First-principles data

BaAg2SnS2Se2 in C2, +2% biaxial strain in the (001) plane, other dimensions held by TM -> strain energy E_s 4.607 meV per atom, mean in-plane stress σ_∥ (positive = tensile) 1.468 GPa
antifluorite Mg₂Ge in Fm-3m by PBEsol -> formation energy per atom -0.29 eV atom⁻¹ [measured: formation enthalpy = -103 kJ/mol (least negative of the published measurements)]
trigonal ordered Ga₀.₅Al₀.₅P₀.₂₅As₀.₇₅ in P3m1 by r²SCAN -> a 3.964 angstrom, length of lattice vector c 13.05 angstrom, calculated density 4.198 g/cm^3, average nearest-neighbour interatomic distance 2.422 angstrom
tetragonal HfPdZnSi₂ in I-4m2 by HSE06 -> cell volume per atom 15.3 Å^3/atom
Ba2CN2BrI in Cm, at 6 GPa by HSE06 -> computed bandgap 4.91 eV
cubic MgTiF₆ in Fm-3m by r²SCAN (remark: doubtful) -> directionally averaged hole effective mass (harmonic mean) 3.053 m₀
L12 Pd3Sn in Pm-3m, +0.75% biaxial strain in the (111) plane by PBEsol+DMFT -> computed bandgap 0.00 eV
HfTiSi in I4/mmm by HSE06 (remark: doubtful: it includes the strain energy of another functional's geometry) -> formation energy per atom -0.77 eV atom⁻¹
trigonal Ce₂O₂S in P-3m1 by PBEsol -> D(E) averaged from about 0.2 eV below to about 0.2 eV above E_F 2.108 states/eV per atom, spin polarization ratio near the Fermi energy 85.80 %, maximum spin magnetic moment on a single atom 0.760 Bohr magnetons
rhombohedral Cu₃Sn₂S₂ in R-3m, at the lattice parameters of Pd₃Sn₂S₂ by r2SCAN+D3(BJ) (remark: doubtful) -> D(E) averaged from about 0.2 eV below to about 0.2 eV above E_F 0.455 states/eV per atom
trigonal LaAgCdAs₂ in P3m1 by PET-OMAD-S (machine-learned potential) (remark: without LO-TO splitting) -> highest Γ-point phonon frequency 178 cm-1
hexagonal ZrSiC₂ in P6₃mc, (0001)-plane biaxial strain: -1.5% by PBEsol -> cell volume per atom 12.8 Å^3/atom
Sb3AlNAs3 in Cm, -1.5% biaxial strain in the (001) plane by HSE06 -> computed bandgap 0.00 eV
monoclinic LaYTa₂O₈ in P2, (001)-plane biaxial strain: -1.2% by PBEsol -> static dielectric constant ε_0 16.6
AuSbSe2 in R-3m, on the lattice of InSbSe2 by r²SCAN -> average nearest-neighbour interatomic distance 3.005 angstrom, average nearest-neighbor distance at the 6-coordinate Au site 3.001 angstrom
VNi in P4/mmm by LDA -> cell volume per atom 11.1 Å^3/atom
tetragonal MgAg₂SbS₄ in I-42m by PBEsol -> elastic tensor component C33 66.10 GPa, elastic tensor component C44 11.53 GPa, Poisson's ratio (Hill) 0.429, polycrystalline P-wave velocity 4.043 km s⁻¹, isotropic aggregate V_S 1.423 km s⁻¹, Debye temperature (elastic) 167.3 K
orthorhombic Hf₂ZrMoN₄ in Pmmm by SevenNet-l3i5 (machine-learned potential) -> cell volume per atom 11.5 Å^3/atom
LaScNi2Sn2 in P-3m1, at 1 GPa by HSE06 -> softest optical mode frequency at q = 0 (negative if unstable) 94.02 cm-1
tetragonal AuIn₂ in I4/mcm by PBEsol+SOC -> D(E) averaged from about 0.2 eV below to about 0.2 eV above E_F 0.366 states/eV per atom
tetragonal Hf₄PtRh in P4/mmm by PET-MAD-S 1.6 (machine-learned potential) -> elastic tensor component C44 68.52 GPa, Poisson's ratio (Hill) 0.338, polycrystalline P-wave velocity 3.646 km s⁻¹, isotropic aggregate V_S 1.804 km s⁻¹, Debye temperature (elastic) 225.9 K
orthorhombic TiMo₂Ru in Immm by AM05 -> formation energy per atom -0.21 eV atom⁻¹
orthorhombic OsP₄ in C222₁ by HSE06 -> computed smallest valence-to-conduction band gap at the same k-point 1.779 eV [measured: OsP4 (h, triclinic, P-1): band gap = 0.6 eV (powder, 450 to 500 K, thermal gap, twice the resistivity activation energy, resistivity vs temperature)]
hexagonal CaI₂ in P-62m by r²SCAN -> computed bandgap 3.33 eV [measured: CaI2 (P-3m1): band gap = 6.0 eV]